La₂Pd₃Ga₄Al (#115) / r²SCAN / unscreened plasma energy of free electrons 4.22 eV / least unscreened plasma energy over polarisations 2.78 eV / lowest plasmon 13.14 eV / plasmonic quality −ε1/ε2 at 633 nm 0.37 / sunlight absorbed by an opaque piece 38 % / daylight through a 10 nm film 31 %
Li₃MnTi₂S₆ (#12) / r²SCAN / electron density of states mass 3.6 m_e / effective density of conduction states at 300 K 1.7e+20 per cm³ / distance to the next conduction band of its spin 0.10 eV / hole mass 2.5 m_e / hole density of states mass 6.9 m_e / effective density of valence states at 300 K 4.5e+20 per cm³
CuCoGaF₆ (#163) / r2SCAN+U / formation energy -2.27 eV per atom
Mg₄Ir₂SnGe (#187) / r²SCAN / permittivity at 633 nm (ε1) 0.38 / permittivity at 633 nm (ε2) 15
iron trichloride (FeCl₃) (#149) / r2SCAN+U+rVV10 / electrons per atom (filled shells, Fe 3d) 5.8 / band centre from the valence band top (filled shells, Fe 3d) -5.73 eV / electrons per atom (filled shells, Cl 3p) 5.5 / band centre from the valence band top (filled shells, Cl 3p) -1.74 eV
potassium bromoplatinite (K₂PtBr₄) (#123) / r2SCAN+rVV10 / volume 32.5 Å³ per atom
Li₄CoPdO₆ (#5) / r2SCAN+U / mean electron effective mass 18.00 electron masses
Mg₄CuZn (#97) / r²SCAN / interband ε2 (3 eV) 5.2 / interband ε2 (5 eV) 1.5
Hg2AuAlSe4 (I-42m) / HSE06 / calculated least direct gap 0.39 eV / calculated band gap with spin-orbit coupling 0.32 eV / calculated least direct gap with spin-orbit coupling 0.32 eV
CsRb2PuCl5 (Immm) / r2SCAN+U / calculated band gap 0.06 eV
iron(III) arsenate (FeAsO₄) (#181) / r2SCAN+U / formation energy -1.47 eV per atom [measured: FeAsO4 (P21/c): formation enthalpy = -899 kJ/mol (298.15 K, calorimetry)]
Na5BaCl7 (Cmcm) / r2SCAN+rVV10 / electrons per atom (filled shells, Ba 5p) 6.0 / band centre from the valence band top (filled shells, Ba 5p) -10.31 eV / electrons per atom (filled shells, Cl 3p) 5.8 / band centre from the valence band top (filled shells, Cl 3p) -0.90 eV